Calculated properties

crystal  space group  case  method  remark  volume [Å³/atom]  lab value
ZrNiF6  Fm-3m  -  PET-OMat-S (machine-learned potential)  -  16.5  -
ZnHgSSe  R3m  +1.5% biaxial strain parallel to (0001)  PET-OMat-S (machine-learned potential)  -  25.7  -
rock-salt YSe  Fm-3m  -  rSCAN  -  23.8  volume 23.19 Å³/atom (diffraction)
W3Nb  Cmmm  -  WC  -  16.2  -
ordered Hf0.5Ti0.5O2  Pc  -  SevenNet-0 (machine-learned potential)  -  11.0  -
hexagonal boron nitride  -  -  r2SCAN+rVV10  -  8.8  volume 9.04 Å³/atom (diffraction)
half-Heusler BiNiMg  -  -  DFT-PBEsol  -  19.6  -
BiTl  Pm-3m  -  revTPSS  -  29.6  -
TiMoH  Cm  -  DFT-PBEsol  -  11.1  -
PtCu5  Pmmm  -  PET-OMat-S (machine-learned potential)  -  12.5  -
Al3Rh  Pm-3m  -  WC  -  14.2  -
ζ′-SnAu5  -  -1.5% biaxial strain parallel to (0001)  DFT-r2SCAN  doubtful: the k-mesh, or the interpolation on it, may be too coarse  18.2  unstrained SnAu5 (R32): volume 17.88 Å³/atom (diffraction)